Simulation summary

With HSE06@PBE, we obtain for CdHfAs$_{2}$ [R3m, No. 160] (pressurized to 1 GPa) a computed minimum direct energy gap of 2.004 eV.
With HSE06@PBE, we obtain for Ca$_{3}$BN$_{3}$ [P4/mmm, No. 123] (+2.25% uniaxial deformation along [100]) a computed minimum direct energy gap of 1.536 eV.
Calculations on Cs$_{3}$Rb$_{2}$Cl$_{5}$ [P4/mmm, No. 123] with HSE06@PBE yield a computed minimum direct energy gap of 6.195 eV.
Calculations on cubic SrTiO3 [Pm-3m] with PBE yield a computed minimum direct energy gap of 2.200 eV. Experimentally, it has a smallest direct gap of 3.77 eV (cubic perovskite, single crystal, 300 K, spectroscopic ellipsometry).
Calculations on rhombohedral barium titanate (pressurized to 15 GPa) with GW (G0W0@LDA) yield a computed minimum direct energy gap of 3.446 eV. When BaTiO3 (P4mm) at ambient pressure is measured, the smallest direct gap is 3.05 eV (298 K, optical absorption).
With r2SCAN, we obtain for SiGe [R3m] (-0.5% biaxial strain in the (11-20) plane) a computed minimum direct energy gap of 0.982 eV.
With PBEsol0, we obtain for In$_{3}$GaN$_{4}$ [Pm, No. 6] ([010]–[100] shear strain: +1.2%) a computed minimum direct energy gap of 1.696 eV.
Calculations on gamma-aluminum hydride (-1% uniaxial deformation along [100]) with HSE06@PBE yield a computed minimum direct energy gap of 4.497 eV. In the lab, unstrained AlH3 (R-3c) shows an optical gap of 3.72 eV (powder, UV-vis diffuse reflectance absorption edge).
With GW (G0W0@PBE), we obtain for orthorhombic germanium monosulfide (+2% biaxial strain parallel to (100)) a computed minimum direct energy gap of 1.938 eV. In the lab, unstrained GeS (Pnma) shows a smallest direct gap of 1.7 eV (single crystal, 20 K, photoreflectance).
With HSE06, we obtain for a freestanding sheet of boron nitride (ε$_{biax}$ = +2.4% in plane) a computed minimum direct energy gap of 5.927 eV.
With PBE+D3(BJ), we obtain for HfSSe [P2$_{1}$/m, No. 11] (+0.8% uniaxial deformation along [001]) a computed minimum direct energy gap of 0.751 eV.
Calculations on Ba3SrTa2O9 [P63/mmc] (-2.4% biaxial strain in the (10-10) plane) with SCAN yield a computed minimum direct energy gap of 4.278 eV.